Calculated properties

With r2SCAN meta-GGA, we obtain for the (100) surface of Mg3Sc(AsO4)(SO4)3 (P-4m2) a surface energy of 0.44 J/m².
Calculations on ScWN₃ (R3c, rhombohedral) with r2SCAN meta-GGA yield a volume of 11.6 Å³ per atom.
Calculations on ordered CaMg₁.₅Zn₀.₅AsP (Pm, monoclinic) (carriers: holes) with HSE06 with spin-orbit coupling where it matters, averaged at 300 K, over all directions yield a mean hole mass in HSE06 of 0.58 mₑ.
Calculations on Mg₈(TeO₄)(SO₄)₇ (Cmm2, orthorhombic) with r2SCAN0 yield a density of 3.29 g/cm³ and an energy above competing phases of 36 meV/atom.
Calculations on Li₂BaSiS₄ (I4̄2m, tetragonal) with an estimate of Ce³⁺'s light (r2SCAN+U ΔSCF and a learned potential's force constants) yield an estimated Stokes shift of Ce³⁺ of 0.10 eV and an estimated width of each of Ce³⁺'s two emission bands at 300 K of 122 meV.
Calculations on Al₂VO₅ (Cmcm, orthorhombic) with r2SCAN meta-GGA yield a volume of 9.9 Å³ per atom.
Calculations on ordered CdTe₀.₅Se₀.₅ (P4̄m2, tetragonal) (elements: metals) with HSE06 hybrid DFT yield an energy of the cheapest swap of two unlike atoms of 3.72 eV.
With r2SCAN meta-GGA, we obtain for BeAlVO4 (Pnma) an energy of formation of -2.98 eV per atom.
Calculations on the (110) facet of NbMo₂O₆ (P4₂/mnm, tetragonal) (slab: large) with RPBE yield an adsorption energy of H by RPBE of -0.55 eV.
With r2SCAN meta-GGA, we obtain for TlAgZn2Se4 (I-42m) an energy of formation of -0.53 eV per atom.
Calculations on Mn₂CrSbO₆ (R3, rhombohedral) with r2SCAN+U yield a largest atomic moment of 4.17 μB, a magnetisation of 0.00 T and a lead of parallel spins over the best other order of -31 meV per magnetic atom. As measured, Mn2CrSbO6 (P21/c) has an ordered moment of 4.8 μB (for Mn, 2 K, neutron powder diffraction).
With revTPSS, we obtain for a H interstitial in α-WB (I4₁/amd, tetragonal) (remark: in a cell of 32 atoms) a binding energy of one added H atom of -1.82 eV and a volume that one added H atom takes up of 2.8 Å³.